{"compound": "Ge7Sn", "space_group": "P3m1", "system": "+3% biaxial strain in the (0001) plane, other dimensions held", "method": "PBEsol", "mean NN distance [angstrom]": 2.522, "shortest Ge–neighbor distance in the first coordination shell [angstrom]": 2.484, "maximum first-shell Ge–neighbour separation r_max [angstrom]": 2.662}
{"compound": "Ag1 Al2 Cu1 Ni2", "space_group": "Amm2", "system": "+2.4% biaxial strain in the (001) plane", "method": "PBEsol", "maximum first-shell Al–neighbour separation r_max [angstrom]": 3.157, "out-of-plane strain ε_⊥ for the (001) orientation [%]": -1.255}
{"compound": "F1 Nb1 P1", "space_group": "Cmmm", "method": "PET-MAD-S 1.6 (machine-learned potential)", "remark": "without LO-TO splitting", "ω_max(Γ) [cm⁻¹]": 487}
{"compound": "Li2 Mg1 Pb1", "space_group": "Fm-3m", "method": "PBE+SOC", "density of electronic states g(E) within roughly 0.2 eV on either side of the Fermi level [states/eV per atom]": 0.251, "mean Fermi speed [10⁵ m/s]": 8.004}
{"compound": "Ge1 Pt1 Si1 V1", "space_group": "Pm", "method": "PBEsol", "length of lattice vector a [angstrom]": 5.714, "lattice parameter b [angstrom]": 3.260, "c-axis length [angstrom]": 6.397, "calculated density [g/cc]": 9.664, "mean NN distance [angstrom]": 2.466, "β (conventional cell) [degrees]": 91.04}
{"compound": "C5 Ta4", "space_group": "I4/m", "method": "SevenNet-l3i5 (machine-learned potential)", "min. optical phonon freq. at Γ (imag. as negative) [cm⁻¹]": 108.5}
{"compound": "ordered Sb2Se1.5Te1.5", "system": "two-dimensional crystal, +3% biaxial strain in its plane", "method": "HSE06@PBE", "remark": "doubtful", "electron affinity [eV]": 4.5}
{"compound": "Ba2TiSnO6", "space_group": "P4/mmm", "system": "+2% uniaxial strain along [100]", "method": "rigid-ion Morse (force field)", "strain energy [meV per atom]": 3.930, "uniaxial normal stress (compression negative) [GPa]": 4.624}
{"compound": "NbSe2Br2", "space_group": "C2/m", "system": "+1.2% biaxial strain in the (001) plane", "method": "PBE+D3(BJ)", "atomic volume [Å^3/atom]": 26, "observed": "unstrained NbSe2Br2 (C2/m): volume = 25.58 Å³/atom (293 K, diffraction)"}
{"compound": "Al6 As3 P1 Sb2", "space_group": "Cm", "method": "LDA", "conduction-band effective mass [m_0]": 0.35}
{"compound": "O6 Pb1 Sr2 Ti1", "space_group": "P4mm", "system": "-0.5% uniaxial strain along [100]", "method": "PBE", "conduction-band effective mass [m_0]": 0.31}
{"compound": "GeSi2N4", "space_group": "R3m", "method": "TPSS", "conduction-band effective mass [m_0]": 0.36}